Computed values

* K3PdP2I (space group P21/m), gap: HSE06, wavelength: 589, thickness: 500: r2SCAN+rVV10 with independent particles and HSE06's gap, where absorption reaches 1 per μm (remark: by direct transitions alone, 0.46 eV above the indirect gap) photon energy at which the absorption coefficient reaches 1 μm⁻¹ 2.36 eV
* MgCoAl2 (space group Cmcm): PBE ρ 3.61 g cm⁻³, decomposition energy (negative if stable) 104 meV atom⁻¹, cohesive energy per atom 3.60 eV/atom, total DOS at the Fermi energy 0.53 per eV per atom
* U2FeP2 (space group P63/mmc): r2SCAN (remark: the magnetic order is undecided) magnetic moment per atom 0.00 μB per atom
* Co2HCl3 (space group P6322): r2SCAN+U magnetic moment per atom 0.00 μB per atom
* MgNiMnF6 (space group P42nm): r2SCAN+U mean atomic volume 11.7 Å³/atom
* CrFeCoB4 (space group Imm2): PBE magnetic moment per atom 0.10 μB per atom
* KAgPd2F6 (space group Pmn21): r2SCAN mean atomic volume 14.6 Å³/atom
* manganese mononitride (MnN) (space group Cccm): r2SCAN ΔE_f -0.40 eV/atom
* Mn2Ir4CuGa (space group R-3m): r2SCAN ΔE_f -0.31 eV/atom
* CaNiF6 (space group R-3m): r2SCAN magnetic moment per atom 0.00 μB per atom
* Ag3W4O13 (space group I4/mmm): r2SCAN mean atomic volume 12.4 Å³/atom
* CsCaLuF6 (space group F-43m): r2SCAN mean atomic volume 19.1 Å³/atom
* barium zincate (BaZnO2) (space group P3121): PBE ρ 5.64 g cm⁻³, decomposition energy (negative if stable) -16 meV atom⁻¹, cohesive energy per atom 4.34 eV/atom
* Mn3IrSi (space group P213), treated as non-magnetic: PBE ρ 10.55 g cm⁻³, cohesive energy per atom 4.79 eV/atom, total DOS at the Fermi energy 2.13 per eV per atom
* CuCoMn2Se4 (space group I-4): r2SCAN calculated bandgap 0.00 eV
* CsCdH3 (space group Pm-3m): HSE06 calculated bandgap 0.00 eV
* Cu3Au-type VPt3: r2SCAN+rVV10 largest local moment 1.67 μB, spontaneous magnetization 0.27 T, abs((N_↑ − N_↓)/(N_↑ + N_↓)) at E_F 64 %, energy gain of the FM state over the most stable alternative spin configuration 42.1 meV per magnetic atom; vs lab value: saturation moment per atom 0.0253 μB (Cu3Au type, atomically ordered); VPt3 (phase not stated): ordered moment 1 μB (for V, 1.7 K, atomically ordered)
* V2ZnC (space group P63/mmc): r2SCAN ΔE_f -0.43 eV/atom
* mercuric chromate (HgCrO4) (space group Cmcm): r2SCAN ρ 5.85 g cm⁻³, decomposition energy (negative if stable) -38 meV atom⁻¹, cohesive energy per atom 3.87 eV/atom; vs lab value: HgCrO4 (monoclinic): density 6.06 g/cm³ (298 K)
* tantalum dioxychloride (TaO2Cl) (space group P21/m): r2SCAN+rVV10 ρ 5.73 g cm⁻³, cohesive energy per atom 6.51 eV/atom
* Rb9Rh2O9 (space group C2/m): r2SCAN calculated direct band gap 0.26 eV
* YbGa (space group Cmcm): r2SCAN mean atomic volume 24.0 Å³/atom; vs lab value: YbGa (P4/mmm): volume 22.97 Å³/atom (diffraction)
* Ni2Ta6C3S6 (space group P-3m1): r2SCAN+rVV10 ρ 9.63 g cm⁻³, cohesive energy per atom 6.91 eV/atom, total DOS at the Fermi energy 0.16 per eV per atom
* BaZrN2 (space group R-3m): HSE06 calculated direct band gap 0.79 eV; vs lab value: BaZrN2 (P4/nmm): smallest direct gap 1.99 eV (298 K, diffuse reflectance)